First-principles data

Compound & Symmetry & System & Functional & Remark & Result & experiment \\
\hline
ZnTe & - & +0.5% uniaxial strain along [111] & CAM-B3LYP & - & theoretical smallest direct gap 4.710 eV & unstrained ZnTe (F-43m): band gap 2.26 eV (298 K) \\
Sn5SSe2Te2 & R3m & on the lattice of Pb5SSe2Te2 & HSE06 & - & theoretical smallest direct gap 0.547 eV & - \\
orthorhombic ZnGeO3 & Pmma & - & r2SCAN0 & - & theoretical smallest direct gap 3.967 eV & - \\
monoclinic Al2In2PAsSb2 & Cm & -1.5% uniaxial strain along [100] & HISS & - & theoretical smallest direct gap 0.829 eV; energy relative to the unstrained cell 2.157 meV/atom; uniaxial stress, positive in tension -1.671 GPa & - \\
tetragonal CsKCd2As2 & P4mm & - & GGA-PBEsol & - & theoretical smallest direct gap 0.253 eV & - \\
orthorhombic BiNbO4 & Pbcn & on the lattice of BiVO4 & RS-DDH+SOC & - & theoretical smallest direct gap 3.395 eV & BiNbO4 (P-1): optical gap 3.36 eV (at an unstated temperature, by diffuse reflectance, on a polycrystal) \\
monoclinic YSc3Al2N6 & P2/m & - & vdW-DF3-opt2 & - & theoretical smallest direct gap 0.348 eV & - \\
orthorhombic MgHg2Te3 & Imm2 & - & mBJ & - & theoretical smallest direct gap 0.946 eV & - \\
MoW3O12 & Pm & - & HSE06 & doubtful: two programs disagree under PBEsol & theoretical smallest direct gap 2.610 eV & - \\
orthorhombic Li4AgNI2 & Immm & - & DD-r2SCANH & - & theoretical smallest direct gap 3.537 eV & - \\
wurtz-kesterite Cu2ZnSiS4 & - & +2% uniaxial strain along [100] & DD-RSH-CAM & - & theoretical smallest direct gap 3.586 eV & unstrained Cu2ZnSiS4 (wurtz-stannite, Pmn21): smallest direct gap 3.48 eV (single crystal, E parallel to c, extrapolated to 0 K, piezoreflectance) \\
rhombohedral Be3MgS2Se2 & R3m & - & DD-r2SCANH & - & theoretical smallest direct gap 4.536 eV & - \\
monoclinic Au2CdSiSeTe3 & Cm & - & HSE06 & - & theoretical smallest direct gap 0.512 eV; hole mass (harmonic mean over directions) 0.159 m_e & - \\
rhombohedral YIn3GaN5 & R3m & - & HSE06 & - & theoretical smallest direct gap 1.233 eV & - \\
tetragonal InGaS2 & I4/mcm & - & HSE06 & - & theoretical smallest direct gap 0.627 eV; hole mass (harmonic mean over directions) 0.450 m_e & - \\
MgZn4Te5 & I-4m2 & - & HSE06 & - & theoretical smallest direct gap 2.335 eV & - \\
trigonal MgAgCl3 & P-31m & +2.4% biaxial strain in the (11-20) plane & HSEsol & - & theoretical smallest direct gap 4.467 eV & - \\
InAl2N3 & P-3m1 & at 1.5 GPa & r²SCAN & - & theoretical smallest direct gap 3.582 eV & - \\
triclinic GaPOS3 & P1 & +2.4% uniaxial strain along [001], other dimensions held & GW (G0W0@HSE06) & - & theoretical smallest direct gap 5.295 eV & - \\
monoclinic Al3P2As & C2/m & - & HSE12 & - & theoretical smallest direct gap 1.475 eV & - \\
Mg2SSe & I-42d & - & evGW0@PBEsol & - & theoretical smallest direct gap 4.567 eV & - \\
trigonal CaOsRuO6 & P312 & on the lattice of SrOsRuO6 & GGA-PBEsol & doubtful: the gap is so narrow that the bands may be crossed or inverted & theoretical smallest direct gap 0.178 eV & - \\
trigonal Pb3Ga3Ge2SbO14 & P321 & - & TPSS & - & theoretical smallest direct gap 2.981 eV & - \\
hexagonal GeSiC2 & P-6m2 & -0.5% uniaxial strain along [11-20] & PBEsol+D3(BJ) & - & theoretical smallest direct gap 1.689 eV & - \\
monoclinic Sn2PbSi5 & Cm & - & r²SCAN & doubtful: the gap is so narrow that the bands may be crossed or inverted & theoretical smallest direct gap 0.153 eV & - \\
RbLaO2 & R3m & - & DSH & - & theoretical smallest direct gap 6.617 eV & - \\
monoclinic In2GaAsPSb & Cm & +3.38% shear strain between [100] and [010] & r²SCAN & doubtful: the gap is so narrow that the bands may be crossed or inverted & theoretical smallest direct gap 0.133 eV & - \\
rhombohedral Lu2BiSbO6 & R3 & -0.5% biaxial strain in the (0001) plane & WC & - & theoretical smallest direct gap 3.053 eV & - \\
BeZn2Se3 & Imm2 & on the lattice of BeZn2S3 & WC & - & theoretical smallest direct gap 2.575 eV & - \\
ScTaN2O & Pmc21 & - & AM05 & - & theoretical smallest direct gap 1.788 eV & - \\
NaBaAgSnS4 & I-4 & - & r²SCAN & - & theoretical smallest direct gap 2.092 eV & - \\
trigonal ZrTiSnS6 & P3m1 & +1% uniaxial strain along [11-20] & LDA & - & theoretical smallest direct gap 0.386 eV & - \\